Computed values

When monoclinic Ca6AuAl (space group C2/m, no. 12) is calculated with PET-OMAD-S (machine-learned potential), the formation energy is -0.19 eV per atom. We ran LDA on Zr3VS8 (space group P2/m) and found that its net magnetic moment is 0.08 μB per atom. We ran r2SCAN on tetragonal BaZrO2Se (space group P4/mmm, no. 123) (external pressure of 10 GPa) (remark: without LO-TO splitting) and found that its highest zone-center phonon frequency is 394 cm⁻¹. When orthorhombic FeNi2Sn3 (space group Cmmm, no. 65) is calculated with MACE-MPA-0 (machine-learned potential), the lowest optical phonon at the zone centre (negative if imaginary) is 82.41 cm⁻¹. We ran PBEsol on Mo2S3Se (space group P3m1) (+3% biaxial strain in the (0001) plane) (remark: doubtful: the gap is so narrow that the bands may be inverted) and found that its hole mass (harmonic mean over directions) is 0.647 m_e. We ran PET-MAD-S 1.6+D3(BJ) (machine-learned potential) on PHF2 (space group P212121) (+2% biaxial strain in the (001) plane) and found that its volume is 13.5 Å³ per atom. We ran HSE06@PBE on AlGaAsP (space group Pmm2) (-1.2% biaxial strain in the (010) plane) and found that its computed band gap is 1.98 eV. When tetragonal HfTa2C3 (space group I4/mmm, no. 139) (-0.8% uniaxial deformation along [100]) is calculated with r2SCAN, the density of states within about 0.2 eV of the Fermi level is 0.271 states/eV per atom. When CuBS2 (space group I-42d) (+1% biaxial strain in the (001) plane, other dimensions held) is calculated with PBEsol (remark: doubtful), the mean in-plane stress, positive in tension is 2.716 GPa. We ran PET-OMat-S (machine-learned potential) on trigonal CaCdZnS3 (space group P3m1, no. 156) (+1% (0001) biaxial strain) and found that its volume is 26.0 Å³ per atom. We ran PBEsol on orthorhombic ZrNiGe2 (space group Pmn21, no. 31) (+1% (010) biaxial strain) and found that its lattice constant a is 3.944 Å, its lattice constant b is 5.893 Å, its lattice constant c is 5.483 Å, its density is 7.692 g/cm³, its mean distance to the nearest neighbour is 2.492 Å and its shortest distance from Zr to its first shell of neighbours is 2.719 Å. We ran PET-OMat-S (machine-learned potential) on rhombohedral CoNi2Al (space group R3m, no. 160) and found that its bulk modulus is 163 GPa. When tetragonal ordered CdSe0.5Te0.5 (space group P4/nmm, no. 129) (input structure in space group P4/nmm) is calculated with r2SCAN+rVV10, the formation energy is -0.50 eV per atom. We ran LDA on wurtzite cuprous iodide (space group P63mc, no. 186) (+1% uniaxial deformation along [0001]) and found that its computed smallest direct gap is 1.577 eV. In the lab, unstrained CuI (sphalerite, F-43m) shows a band gap of 3.06 eV (298 K). When perovskite-type GdRh3B (-3.6% uniaxial deformation along [001]) is calculated with PBEsol, the net magnetic moment is 1.40 μB per atom. As measured, unstrained GdRh3B (cubic perovskite, Pm-3m) has a saturation moment per atom of 1.384 μB (powder, in a saturating field, SQUID magnetometry). When cubic Na2VNbO6 (space group Fm-3m, no. 225) is calculated with WC (remark: doubtful), the mean electron effective mass is 0.38 electron masses. We ran PBE on trigonal Zn3SSeTe (space group P3m1, no. 156) (under biaxial strain of +3% in the (11-20) plane, other dimensions fixed) (remark: doubtful) and found that its energy relative to the unstrained cell is 15.19 meV/atom. When rhombohedral K4PbCSe (space group R3m, no. 160) is calculated with HSE06@PBE, the computed smallest direct gap is 1.727 eV. We ran PBEsol on trigonal Al3Sb2As (space group P3m1, no. 156) and found that its mean electron effective mass is 0.10 electron masses. We ran WC on Nb2Co2CuAg (space group Pmma) (+4.5% shear strain between [100] and [010]) and found that its density of states within about 0.4 eV of the Fermi level is 1.289 states/eV per atom, its spin polarisation near the Fermi level is -2.96 % and its largest spin moment on one atom is 0.523 μB. We ran PBEsol on tetragonal TaSbO5 (space group I4mm, no. 107) and found that its mean electron effective mass is 0.92 electron masses. When trigonal MnCoSeTe (space group P3m1, no. 156) (+0.5% uniaxial deformation along [0001]) is calculated with PET-OMat-S (machine-learned potential), the energy relative to the unstrained cell is 0.086 meV/atom and the uniaxial stress, positive in tension is 0.298 GPa. We ran PBE on tetragonal HfMoC2 (space group P4/mmm, no. 123) (same cell size and shape as TaMoC2) and found that its density of states within about 0.2 eV of the Fermi level is 0.373 states/eV per atom and its mean Fermi velocity is 7.019 10⁵ m/s. We ran PBEsol on orthorhombic ordered Si0.5Ge0.5 (space group Pmma, no. 51) and found that its hole mass (harmonic mean over directions) is 0.138 m_e. When Ruddlesden-Popper distrontium titanate is calculated with RPBE (remark: doubtful: it includes the strain energy of another functional's geometry), the formation energy is -3.10 eV per atom. As measured, it has a formation enthalpy of -2287.4 kJ/mol (298 K). When Sn3SiO8 (space group C2) is calculated with r2SCAN (remark: doubtful: it includes the strain energy of another functional's geometry), the formation energy is -1.96 eV per atom. We ran LDA on orthorhombic CdInGaO4 (space group Imma, no. 74) (under biaxial strain of -2.25% in the (100) plane, other dimensions fixed) and found that its hole mass (harmonic mean over directions) is 1.293 m_e. We ran r2SCAN on tetragonal HfSn3O8 (space group P-42m, no. 111) (remark: without LO-TO splitting) and found that its highest zone-center phonon frequency is 736 cm⁻¹. When tetragonal MnFePd6 (space group P4/mmm, no. 123) (-1.5% (001) biaxial strain) is calculated with PBEsol, the density of states within about 0.2 eV of the Fermi level is 0.698 states/eV per atom, the spin polarisation near the Fermi level is -19.42 %, the largest spin moment on one atom is 3.786 μB, the energy relative to the unstrained cell is 4.613 meV/atom and the mean in-plane stress, positive in tension is -3.568 GPa. We ran PBEsol on hexagonal Si2Ge (space group P63/mmc, no. 194) and found that its formation energy is 0.43 eV per atom. We ran PBEsol on hexagonal tantalum digermanide (space group P6222, no. 180) (+1.5% (0001) biaxial strain) and found that its strain normal to the (0001) plane is -0.493 %. When orthorhombic HfSn2SiO8 (space group Pmmm, no. 47) (-1% (001) biaxial strain) is calculated with PBE, the mean electron effective mass is 0.30 electron masses.